Simulation summary

With PBE, we obtain for Co (space group Fm-3m) a DOS(EF) of 1.212 states/eV per atom, an average vF of 3.762 10⁵ m/s, a spin polarization around the Fermi energy of -74.72 %, a G_Hill of 105.1 GPa, a Young's modulus (Voigt–Reuss–Hill average) of 271.0 GPa and an elastic stiffness coefficient c11 of 296.7 GPa. As measured, Co (Fm-3m) has a Young's modulus of 199.7 GPa (β (fcc), 298 K) and a C11 of 225 GPa (298 K). As measured, Co (ε, hexagonal, P63/mmc) has a shear modulus of 76 GPa.
With rVV10, we obtain for trigonal Fe2AsBr (space group P3m1, trigonal) (under 4 GPa pressure) a DOS(EF) of 0.799 states/eV per atom, an average vF of 1.235 10⁵ m/s and a maximum spin magnetic moment on a single atom of 1.914 Bohr magnetons.
Calculations on cubic ScAs (scandium monoarsenide) (space group Fm-3m, cubic) (constrained to the ScP lattice) with PW91 yield a DOS(EF) of 0.128 states/eV per atom.
Calculations on tetragonal AlTiSc2O6 (space group P4/mmm, tetragonal) with PBE yield a DOS(EF) of 0.346 states/eV per atom.